OsFeNi6 [C2/m, #12], (001) in-plane biaxial strain of -1.5% | DFT (PBE) | lattice constant a 7.928 Å | lattice constant b 3.500 Å | lattice constant c 7.213 Å | density 11.06 g/cm³ | mean distance to the nearest neighbour 2.492 Å | shortest distance from Os to its first shell of neighbours 2.498 Å
Hf6NiSb2 [P-62m, #189] | DFT (PBEsol) | lattice constant a 7.622 Å | lattice constant c 3.573 Å | density 12.68 g/cm³ | mean distance to the nearest neighbour 2.770 Å | shortest distance from Ni to its first shell of neighbours 2.559 Å | longest distance from Ni to its first shell of neighbours 2.559 Å; vs measured: a = 7.656, c = 3.621 Å (single crystal, single-crystal X-ray diffraction)
t-hafnium dioxide, uniaxially strained by -0.5% along [001] | DFT (PBE) | lattice constant a 3.591 Å | lattice constant c 5.202 Å | density 10.42 g/cm³ | mean distance to the nearest neighbour 2.066 Å | shortest distance from O to its first shell of neighbours 2.066 Å | longest distance from O to its first shell of neighbours 2.066 Å; vs measured: unstrained HfO2 (phase not stated): density = 10.2 g/cm³
WMoCSi [Pmm2, #25], (100) in-plane biaxial strain of +1% | DFT (PBE) | lattice constant a 2.916 Å | lattice constant b 3.090 Å | lattice constant c 5.830 Å | density 10.11 g/cm³ | mean distance to the nearest neighbour 2.293 Å | shortest distance from Mo to its first shell of neighbours 2.209 Å
ZrTiN2 [P4/mmm, #123] | DFT (PBEsol) | lattice constant a 3.120 Å | lattice constant c 4.400 Å | density 6.479 g/cm³ | mean distance to the nearest neighbour 2.200 Å | shortest distance from Zr to its first shell of neighbours 2.200 Å | longest distance from Zr to its first shell of neighbours 2.206 Å
Ti3VC2N2 [R-3m, #166], uniaxially strained by +0.8% along [0001] | DFT (PBE) | lattice constant a 2.998 Å | lattice constant c 29.66 Å | density 5.322 g/cm³ | mean distance to the nearest neighbour 2.115 Å | shortest distance from C to its first shell of neighbours 2.102 Å | longest distance from C to its first shell of neighbours 2.122 Å
CrB-type vanadium monoboride [Cmcm, #63], (001) in-plane biaxial strain of +0.75% | DFT (PBE) | lattice constant a 3.069 Å | lattice constant b 8.096 Å | lattice constant c 2.958 Å | density 5.581 g/cm³ | mean distance to the nearest neighbour 2.014 Å | shortest distance from V to its first shell of neighbours 2.240 Å; vs measured: VB (Cmcm): a = 3.062, b = 8.05, c = 2.973 Å (295 K, diffraction, on the paper's own axes); unstrained VB (CrB type, Cmcm): density = 5.44 g/cm³ (pycnometry)
AlBiO4 [P3221, #154] | DFT (PBEsol) | lattice constant a 5.128 Å | lattice constant c 12.11 Å | density 5.415 g/cm³ | mean distance to the nearest neighbour 1.808 Å | shortest distance from Bi to another atom 1.997 Å
BiSb3SeTe5 [Cm, #8] | PBE+D3(BJ) | lattice constant a 15.23 Å | lattice constant b 4.219 Å | lattice constant c 9.473 Å | density 7.062 g/cm³ | mean distance to the nearest neighbour 2.879 Å | β of the conventional cell 93.94 °
NaBeSb [P63/mmc, #194] | DFT (PBEsol) | lattice constant a 4.140 Å | lattice constant c 9.168 Å | density 3.752 g/cm³ | mean distance to the nearest neighbour 2.698 Å | shortest distance from Na to its first shell of neighbours 3.312 Å | longest distance from Na to its first shell of neighbours 3.312 Å; vs measured: a = 4.144, c = 9.32 Å (single crystal, powder and single-crystal diffraction), density = 3.71 g/cm³ (Ni2In type, directly measured density)
PtAgCu3 [R3m, #160] | DFT (PBE) | lattice constant a 2.731 Å | lattice constant c 32.52 Å | density 11.71 g/cm³ | mean distance to the nearest neighbour 2.628 Å
Re2WTiTe8 [Pm, #6], at 1 GPa | PBE+D3(BJ) | lattice constant a 6.304 Å | lattice constant b 3.436 Å | lattice constant c 13.16 Å | density 9.503 g/cm³ | mean distance to the nearest neighbour 2.708 Å | shortest distance from W to its first shell of neighbours 2.687 Å
BeZnO2 [Pmn21, #31], (001) in-plane biaxial strain of -2% | DFT (PBE) | lattice constant a 2.878 Å | lattice constant b 5.294 Å | lattice constant c 4.803 Å | density 4.828 g/cm³ | mean distance to the nearest neighbour 1.719 Å | shortest distance from Be to its first shell of neighbours 1.600 Å
Cs4BaBr6 [R-3c, #167], uniaxially strained by +1.2% along [11-20] | DFT (PBE) | lattice constant a 14.29 Å | lattice constant c 17.71 Å | density 3.621 g/cm³ | mean distance to the nearest neighbour 3.395 Å | shortest distance from Cs to its first shell of neighbours 3.646 Å | longest distance from Cs to its first shell of neighbours 4.102 Å
CuCoS2 [P-6m2, #187] | DFT (PBE) | lattice constant a 3.732 Å | lattice constant c 16.40 Å | density 4.700 g/cm³ | mean distance to the nearest neighbour 2.183 Å
CaAl2HfO6 [R32], at 3 GPa | DFT (PBEsol) | lattice constant a 5.197 Å | lattice constant c 12.43 Å | density 6.316 g/cm³ | mean distance to the nearest neighbour 1.927 Å | shortest distance from O to its first shell of neighbours 1.850 Å | longest distance from O to its first shell of neighbours 2.040 Å